Computed values

## NbAg4 [I4/m], -2% biaxial strain in the (001) plane
LAK results
electronic density of states near the Fermi level (within about 0.2 eV): 0.806 states/eV per atom

## Ti2Al [P63/mmc]
PBEsol results
formation energy: -0.32 eV/atom

## CaMg2Bi2 [P-3m1], +0.75% biaxial strain in the (0001) plane
r2SCAN results
remark: without LO-TO splitting
highest Γ-point phonon frequency: 239 cm-1

## hexagonal BaBr2 [P-62m]
LDA results
volume per atom: 31.4 Å3/atom
experiment: BaBr2 (Pnma): volume = 33.90 Å³/atom (diffraction)

## FeCo2Ga [Fm-3m], +1.5% uniaxial strain along [111], other dimensions held
r2SCAN results
⟨d_NN⟩: 2.460 Å
min. Fe–1NN distance: 2.459 Å
maximum distance from Fe to its first-shell neighbors: 2.494 Å

## Sr2FeO3 [Immm]
LDA results
calculated energy band gap: 0.00 eV

## Na6Ga2As3P [Cm]
DSH results
calculated energy band gap: 1.83 eV

## Ta5Rh [P4/mmm]
HSE06 results
elastic modulus C33: 302.3 GPa
elastic modulus C44: 87.09 GPa
Poisson's ratio (Hill): 0.359
polycrystalline P-wave velocity: 4.428 km/s
S-wave velocity of the polycrystalline material: 2.074 km/s
Debye characteristic temperature from elastic data: 269.1 K

## NbCuSe2 [P6_3mc]
HISS results
remark: doubtful
calculated energy band gap: 0.42 eV

## ScYAlN3 [P-3m1]
LDA results
remark: doubtful: the gap is so narrow that the bands may be crossed or inverted
calculated smallest valence-to-conduction band gap at the same k-point: 0.954 eV

## cubic cesium cadmium chloride
r2SCAN results
electron band mass: 0.27 m_0

## Ni2GeS4 [I-42m]
r2SCAN+rVV10 results
remark: doubtful: a missing or small moment may come from starting with too little spin, or none
formation energy: -0.40 eV/atom

## Pb2CdSnTe4 [R3m], +1% uniaxial strain along [0001]
r2SCAN results
ΔE vs. the undeformed cell: 0.409 meV atom⁻¹
axial stress under uniaxial loading (tensile positive): 0.423 GPa

## KNaAu2S2 [Amm2]
DD-r2SCANH results
calculated energy band gap: 3.51 eV

## LiCuInAlTe2S2 [P1]
PBEsol results
orientationally averaged effective hole mass (harmonic average): 0.370 m_0
shear modulus (VRH average): 19.97 GPa
isotropic Young's modulus in the Voigt–Reuss–Hill (VRH) scheme: 52.55 GPa
largest normal-mode wavenumber at the simulation cell's Brillouin-zone center: 412.1 cm-1
ΔE_mix vs. I-4 LiCuInAlTe4 and I-4 LiCuInAlS4: 21.81 meV atom⁻¹
Poisson's ratio (Hill): 0.316

## CsK2RbAu2P2 [Pm], +2% biaxial strain in the (001) plane
PET-MAD-S 1.6 (machine-learned potential) results
remark: without LO-TO splitting
highest Γ-point phonon frequency: 294 cm-1

## Pd3In [Pm-3m], -0.8% uniaxial strain along [110]
SevenNet-0 (machine-learned potential) results
frequency of the lowest Γ-point optical mode (negative values denote imaginary frequencies): 102.5 cm-1

## In3AlP4 [I-42m], on the lattice of In3AlAs4
PET-OMat-S (machine-learned potential) results
remark: without LO-TO splitting
highest Γ-point phonon frequency: 335 cm-1

## CdSn2I6 [C2/m], -1% uniaxial strain along [100]
r2SCAN+rVV10 results
maximum distance from Cd to its first-shell neighbors: 3.036 Å
mean transverse normal strain: 0.331 %

## KAg2AlF6 [Fm-3m]
MS0 results
formation energy: -2.29 eV/atom

## Ba2ZnF6 [P-3m1], +1.5% uniaxial strain along [0001]
r2SCAN results
remark: without LO-TO splitting
highest Γ-point phonon frequency: 451 cm-1

## CaAl2ZrO6 [R3]
SG4 results
calculated energy band gap: 4.37 eV

## MgHfIrTl [F-43m]
PBEsol+D3(BJ)-ATM results
formation energy: -0.27 eV/atom

## RaAlInTe4 [I222], -2.4% uniaxial strain along [100]
HSE06 results
volume per atom: 38.2 Å3/atom